Computed values

Crystal	Space group	Case	Functional	Remark	net magnetic moment μ [μB per atom]	experiment
Ca3VO4	P2/c	-	TM	-	0.0	-
D019 Fe3Sn	-	+5.4% shear deformation between [11-20] and [0001]	r2SCAN	-	2.0	unstrained Fe3Sn (P63/mmc): saturation moment per atom = 1.7 μB (single crystal, 2 K, SQUID magnetometry)
TiMn3Au8	No. 71	-	PBEsol	doubtful: it relaxed to a cell whose proportions differ from the given one's by over 8%	1.0	-
MgTi2Au3	No. 123	-	HSE06	-	0.3	-
CrTiSi3C5	No. 156	+1% isotropic strain within the (0001) plane	r2SCAN+rVV10	-	0.2	-
LaPdNi4	No. 65	-	HSE06	-	0.4	-
W5Fe	P4/mmm	-	LDA	-	0.3	-
Sr2Co3Ge	R-3m	-	PBEsol+SOC	-	0.4	-
L12-ordered Fe3Pt	-	-	r2SCAN	-	2.3	saturation moment per atom = 2.15 μB
NiSn	No. 194	at the lattice parameters of IrSn	optB88-vdW	-	0.0	-
Pt5Ni	No. 38	-	HSE06	-	0.6	-
BaMn2Bi2	No. 139	-	r2SCAN	-	0.0	-
Ti3Zn2Cd	No. 65	-	r2SCAN	-	0.5	-
PrSF	No. 129	-	WC	-	0.7	-
YCo2P2	No. 139	-	HSE06	-	0.4	-
TiAg	No. 51	-1.2% isotropic strain within the (010) plane	PBEsol	-	0.3	-
LaPdMnGe2	No. 119	at p = 10 GPa	BEEF-vdW	-	0.7	-
Ca2ZrMnO6	Fm-3m	-	HSE06	not the ground state	0.3	-
Au2MnZrSe4	No. 42	-	HISS	-	0.0	-
Ti3Mo2Co	No. 123	-	r2SCAN	-	0.0	-
CrSnO2	No. 194	-	PBEsol+SOC	-	0.7	-
NaRuF6	R-3	-	AM05	-	0.4	-
nickel(II) perrhenate (NiRe2O8)	No. 164	+1% isotropic strain within the (0001) plane	LDA+U	-	0.2	-
calcium ferrate(VI) (CaFeO4)	No. 88	-	r2SCAN	-	0.0	-
FeB-type manganese monoboride	-	ε_biax = +2% in the (100) plane, all other strains zero	r2SCAN+rVV10	-	1.1	unstrained MnB (Pnma): saturation moment per atom = 0.93 μB (VSM)
Cd3Nd	No. 225	-	PBEsol+SOC	not the ground state	0.9	-
Cu2MnSiSe4	I-42m	on the lattice of Cu2CdSiSe4	optB88-vdW	-	0.6	-
Fe2CoB2	No. 10	-	PBEsol	-	0.9	-
Mn2FeZn	No. 123	-	PBEsol+SOC	-	1.5	-
CuCrO2	Cmcm	+3% uniaxial strain along [100]	HSE06	-	0.0	-
CrTiCN	No. 160	at p = 7.5 GPa	OFR2	-	0.5	-
Co3Rh	No. 221	at the lattice parameters of Ir3Rh	SCAN	-	1.7	-